| Crystal | Symmetry | Case | Method | Remark | Calculated bandgap energy [eV] | experiment |
|---|---|---|---|---|---|---|
| trigonal GeBi4Te7 | P-3m1 | - | HSE06 | - | 0.71 | band gap 0.21 eV (electrical resistivity) |
| rhombohedral Mg2AsBr | R-3m | biaxially strained by +1% in the (10-10) plane, cell otherwise fixed | TPSS | - | 0.87 | - |
| cubic CdO | F-43m | biaxially strained by +2% in the (110) plane, cell otherwise fixed | PBEsol | - | 0.00 | CdO (Fm-3m): optical gap 2.29 eV (polycrystal, direct, Burstein-shifted, electron concentration 0.9 to 1.6e20 cm-3, photocurrent quantum yield spectra) |
| orthorhombic LiCr3O8 | Pnnm | - | r2SCAN0 | not the ground state | 3.99 | - |
| TaMo3As4 | Fmm2 | - | r2SCAN+rVV10 | - | 0.00 | - |
| trigonal ScAlN2 | P3m1 | - | PBE | - | 3.18 | - |
| Al3P2N | - | two-dimensional structure | PBEsol | - | 1.88 | - |
| hexagonal Pt2Si | P63/mmc | under 16 GPa pressure | rev-vdW-DF2 | - | 0.00 | - |
| monoclinic NbSnS2Se2 | P2/m | (100) in-plane biaxial strain of -1.6% | LDA | - | 0.00 | - |
| rhombohedral Pb2CGe | R3m | - | SCAN | - | 0.00 | - |
| KYTi2O6 | P4/mmm | - | WC | - | 1.57 | - |
| monoclinic Y2InN3 | C2/m | - | PBE | - | 1.60 | - |
| rhombohedral BiAlO3 | - | - | HSE06@PBE | - | 4.21 | - |
| trigonal Ba2SbNbTe6 | P-3m1 | under 1 GPa pressure | HSE06 | - | 0.00 | - |
| rhombohedral AuAg3In | R3m | (0001) in-plane biaxial strain of +0.75% | rSCAN | - | 0.00 | - |
| hexagonal HgSnS2 | P-6m2 | - | HSE06 | - | 0.00 | - |
| monoclinic IrRhPd2 | C2/m | - | PBEsol | - | 0.00 | - |
| HfSi5C6 | P3m1 | - | PBEsol | - | 1.04 | - |
| cubic CaCl2 | Fm-3m | - | HSE06@PBE | - | 6.41 | CaCl2 (Pnnm): band gap 10.5 eV (single crystal, XPS and quantum yield) |
| tetragonal KLaTi2O6 | P4/mmm | biaxially strained by -2.4% in the (001) plane, cell otherwise fixed | AM05 | - | 1.89 | - |
| monoclinic Nb2Sn2S5Se3 | Cm | - | revTPSS | - | 0.00 | - |
| tetragonal NbP | I41md | biaxially strained by +2% in the (001) plane, cell otherwise fixed | MS2 | - | 0.00 | unstrained NbP (I41md): band gap 0 eV (a metal, no gap) |
| Au2Al2Se3Te | C2 | - | PBE | - | 0.91 | - |
| HCl | I4mm | - | r2SCAN | - | 5.94 | - |
| monoclinic AlBN2 | Pm | biaxially strained by +2.4% in the (001) plane, cell otherwise fixed | LDA | - | 1.71 | - |
| hexagonal Li6CuAl | P-6m2 | - | r2SCAN | - | 0.00 | - |
| orthorhombic PtSi | - | (001) in-plane biaxial strain of +2.4% | revPBE | - | 0.00 | unstrained PtSi (B31, Pnma): band gap 0 eV (a metal, no gap) |
| monoclinic In3AlN4 | Pm | in the In3GaN4 lattice | r2SCAN | - | 0.67 | - |
| TaWTi2N4 | P3m1 | +2.4% uniaxial strain along [0001] | vdW-DF-cx | - | 0.00 | - |
| Ge2TeSe | Pmc21 | - | GW (G0W0@PBE) | - | 0.78 | - |
| high quartz (SiO2) | - | -3.6% uniaxial deformation along [1-100] | LDA | - | 5.36 | unstrained SiO2 (phase not stated): band gap 8.8 eV (approximate value) |
| trigonal In3GaSe4 | P3m1 | sheared by +5.4% between the [1-100] and [0001] axes | r2SCAN+rVV10 | - | 0.67 | - |